- α-Si3N4 [P31c]: hybrid DFT (HSE06) computed largest spacing between adjacent energy levels near the Fermi level 6.123 eV, computed occupied-unoccupied gap 6.123 eV; vs expt.: optical gap 5.6 eV (powder, diffuse reflectance edge)
- LiFeAs [P4/nmm], (100) slab, 3.8-Å-thick slab: vdW-DF-C09 computed bandgap 0.00 eV
- rock-salt PbSe [Fm-3m], (001) surface, 15.4 Å film: revPBE E_vac − E_CBM 3.52 eV; vs expt.: PbSe (Fm-3m): electron affinity 4.2 eV
- MnGeO3 [R3c]: DFT-PBE largest atomic spin magnetic moment 3.980 μ_B; vs expt.: MnGeO3 (orthopyroxene (enstatite type), Pbca): ordered moment 4.27 μB (for Mn, 4.2 K, first Mn sublattice, neutron diffraction)
- zircon-type ThSiO4: DFT (r2SCAN) modulus of rigidity (Hill average) 60.44 GPa, VRH-averaged elastic modulus E 162.8 GPa, elastic stiffness constant C11 315.7 GPa, elastic stiffness constant C12 48.65 GPa, elastic stiffness constant C13 126.3 GPa, elastic stiffness constant C33 402.2 GPa
- TiNbH4 [R-3m], Zr_Ti, 1-in-4 replacement: DFT-PBEsol DOS near EF (about ±0.4 eV) 0.385 states/eV per atom
- MgAu, (110) film, about 9 Å thick, with Y for the outermost Mg: DFT-PBE work function 3.03 eV
- InGaSb2 [P3m1]: DFT-PBEsol compression modulus 47 GPa
- In4As3P [P-43m], neutral O interstitial, 32-atom cell, from the pure elements: DFT-PBEsol (remark: doubtful: it includes the strain energy of another functional's geometry) formation energy E_f -1.77 eV
- rhombohedral NaNbO3 [R3c], (11-20) slab, 8.2-Å-thick slab: DFT-PBEsol E_vac − E_CBM 4.30 eV
- HfSiC2 [P3m1]: DFT-PBE unit-cell parameter a 3.377 Å, unit-cell parameter c 5.377 Å, volumetric mass density 7.211 g/cm3, nearest-neighbor distance averaged over all atoms 1.957 Å, average distance between Hf and its 4 nearest neighbours 2.127 Å
- InAlPAs [Pm], Ge_As (site 2 of 3), 1-in-6 replacement: DFT (LDA) computed largest spacing between adjacent energy levels near the Fermi level 0.455 eV, computed occupied-unoccupied gap 0.000 eV